{"formula": "B5P3As2", "sg": "Imm2", "case": "S dopant on a P site (site 2 of 2), x_S = 6.67%", "xc": "LDA", "calculated largest energy gap near the Fermi level [eV]": 0.928, "calculated E_LUMO − E_HOMO [eV]": 0.000}
{"formula": "CdHfO3", "sg": "Cm", "case": "neutral interstitial H, simulation box of 30 atoms", "xc": "LDA", "calculated largest energy gap near the Fermi level [eV]": 1.827, "calculated E_LUMO − E_HOMO [eV]": 0.000}
{"formula": "half-Heusler ScNiSb", "sg": "F-43m", "xc": "GGA-PBEsol", "calculated largest energy gap near the Fermi level [eV]": 0.257, "calculated E_LUMO − E_HOMO [eV]": 0.257, "experimental value": "band gap 0.38 eV (Arrhenius fit of resistivity)"}
{"formula": "PbCdI4", "sg": "P3m1", "xc": "PBE+rVV10L", "calculated largest energy gap near the Fermi level [eV]": 1.869, "calculated E_LUMO − E_HOMO [eV]": 1.869}
{"formula": "GeSiS4", "sg": "I-4", "case": "P dopant on a S site, site fraction 1/20", "xc": "HSE06@PBE", "remark": "doubtful", "calculated largest energy gap near the Fermi level [eV]": 1.720}
{"formula": "KInP2S7", "sg": "C2", "case": "neutral vacant S site (site 2 of 4), simulation box of 33 atoms", "xc": "LDA", "calculated largest energy gap near the Fermi level [eV]": 1.611, "calculated E_LUMO − E_HOMO [eV]": 1.611}
{"formula": "Na3Ag2Cl5", "sg": "C2/m", "case": "Li dopant on a Na site (site 1 of 2), site fraction 1/9", "xc": "PBE0@PBE", "calculated largest energy gap near the Fermi level [eV]": 4.981, "calculated E_LUMO − E_HOMO [eV]": 4.981}
{"formula": "Al2PAs", "sg": "R3m", "case": "S dopant on an As site, +1.2% biaxial strain in the (0001) plane (cubic {111}), 1 in 7 substituted", "xc": "GGA-PBE", "calculated largest energy gap near the Fermi level [eV]": 1.545, "calculated E_LUMO − E_HOMO [eV]": 0.000}
{"formula": "MnCr2O4", "sg": "F-43m", "xc": "GGA-PBE", "calculated largest energy gap near the Fermi level [eV]": 0.884, "calculated E_LUMO − E_HOMO [eV]": 0.884, "experimental value": "MnCr2O4 (Fd-3m): band gap 2.5 eV (single crystal, 10 K, optical conductivity onset from reflectivity)"}
{"formula": "W2SSe3", "sg": "Pmn21", "xc": "HSE", "calculated largest energy gap near the Fermi level [eV]": 1.459, "calculated E_LUMO − E_HOMO [eV]": 1.459}
{"formula": "Mo2SeTe3", "sg": "P3m1", "xc": "HSEsol", "calculated largest energy gap near the Fermi level [eV]": 0.601, "calculated E_LUMO − E_HOMO [eV]": 0.601}
{"formula": "BiSbAs2O8", "sg": "Pm", "xc": "rev-vdW-DF2", "calculated largest energy gap near the Fermi level [eV]": 3.076, "calculated E_LUMO − E_HOMO [eV]": 3.076}
{"formula": "Ga2CS", "sg": "R3m", "case": "Zn substituting for Ga (3-fold site), 1 in 14", "xc": "rSCAN", "calculated largest energy gap near the Fermi level [eV]": 1.115, "calculated E_LUMO − E_HOMO [eV]": 0.000}
{"formula": "CsK3Br4", "sg": "Im-3m", "case": "Cl dopant on a Br site, site fraction 1/16", "xc": "GGA-PBE", "calculated largest energy gap near the Fermi level [eV]": 3.873, "calculated E_LUMO − E_HOMO [eV]": 3.873}
{"formula": "MgSnO2", "sg": "Pm", "case": "neutral vacant O site (site 4 of 6), simulation box of 24 atoms", "xc": "PBE0@PBE", "calculated largest energy gap near the Fermi level [eV]": 1.961, "calculated E_LUMO − E_HOMO [eV]": 1.961}
{"formula": "BeZnO2", "sg": "P3m1", "xc": "LDA", "calculated largest energy gap near the Fermi level [eV]": 1.058, "calculated E_LUMO − E_HOMO [eV]": 1.058}